Li4Br3Cl (Pm-3m) / PBEsol / volume: 19 Å³/atom
YTe (P$\bar{6}$m2, No. 187), under biaxial strain of +2.25% in the (0001) plane / PBE / volume: 30 Å³/atom; vs experimental value: unstrained YTe (Fm-3m): volume 28.30 Å³/atom (diffraction)
ZrPtSi$_2$ (Pmn2$_1$, No. 31) / PBE / volume: 16 Å³/atom
Mg$_3$SeTe$_2$ (C222, No. 21) / PBE / volume: 28 Å³/atom
In$_3$PAsSb (Cm, No. 8) / PET-MAD-S 1.6 (machine-learned potential) / volume: 29 Å³/atom
SnSi$_5$C$_6$ (R3, No. 146), uniaxial strain ∥ [1$\bar{1}$00]: -0.75% / GFN1-xTB (tight binding) / volume: 12 Å³/atom
Ta$_2$W$_3$Ge$_5$Si$_5$ (Cm, No. 8), uniaxial strain ∥ [010]: -3.6% / PET-OMAD-S (machine-learned potential) / volume: 14 Å³/atom
Si7C3Ge4 (Imm2), at 2.5 GPa / LDA / volume: 15 Å³/atom